DFT results

(100)-oriented Ti₃Ga surface [No. 59], 6.9 Å film by WC → DOS near E_F (about ±0.2 eV) 1.408 states/eV per atom
wurtzite-stannite Cu₂CdGeS₄, Ag_Cd, 1 in 4 by WC → calculated largest E_g near the Fermi energy 0.764 eV, calculated occupied-unoccupied gap 0.000 eV; vs observed: undoped Cu2CdGeS4 (orthorhombic wurtzite-like, Pmn21): band gap = 2.05 eV (quoted from earlier experiment)
Y8C4Bi [C2/m], (110) surface, 6.9 Å film by DFT-r2SCAN → E_surf 1.2 J m-2
SrBiAs [No. 63], neutral As_Bi, 30-atom cell by DFT-r2SCAN (remark: doubtful: the cells may differ in a second way, such as a distortion that only some of them made, so their differences needn't come from the stated change) → greatest distance moved by any host atom 0.293 Å
La2CeSn3Bi6 [C2/m] by DFT-HSE06 (remark: doubtful: it includes the strain energy of another functional's geometry) → formation energy from the elements -0.5 eV per atom
VNb2TaO8 [Imm2], (010) surface, 3.4 Å film by DFT-HSE06 (remark: not the ground state) → E_vac − E_CBM 4.8 eV
Nb₅C₂ [No. 2] by r2SCAN+D3(BJ) → DOS near E_F (about ±0.4 eV) 0.585 states/eV per atom
Zr₃Nb₂MoN₆ [No. 156], Ta_Nb (site 2 of 2), 1 in 8 by DFT-r2SCAN → lattice constant a 3.052 Å, lattice parameter c 16.66 Å, average distance from the impurity site to the 6 nearest atoms 2.204 Å, ΔV/V (per-atom volumes) -0.048 %
Ca₂AgGa₃Al₄ [No. 21] by DFT-r2SCAN → lattice constant a 5.996 Å, lattice constant b 5.998 Å, lattice parameter c 11.10 Å
RhPCl₂ [No. 156], 2D sheet, 2 layers by HLE17 (remark: doubtful) → VBM depth below vacuum 8.9 eV
ScPd [No. 63] by r2SCAN+D3(BJ)-ATM → DOS near E_F (about ±0.2 eV) 0.650 states/eV per atom, average Fermi velocity 4.474 10⁵ m/s
Pt4Pd3Sb [I4/mmm], (100) surface, 6.0 Å film by HSE12s (remark: doubtful: it includes the strain energy of another functional's geometry) → E_surf 1.5 J m-2
CaFeNiSi₂ [No. 119], Zn_Fe, 1 in 5 by DFT-HSE06 → DOS near E_F (about ±0.4 eV) 0.299 states/eV per atom
(010)-oriented ScTeSe surface [No. 63], 21.7 Å film by DFT-r2SCAN → E_surf 0.5 J m-2
PtCu₄, film, in (001) orientation,, about 7 Å thick, with Fe for the outermost Cu by DFT-r2SCAN → magnetic moment per atom 1.3 μ_B/atom
(100)-oriented Mg₂SnSiP₄ surface [No. 82], 8.7 Å film by DFT-HSE06 → VBM depth below vacuum 5.3 eV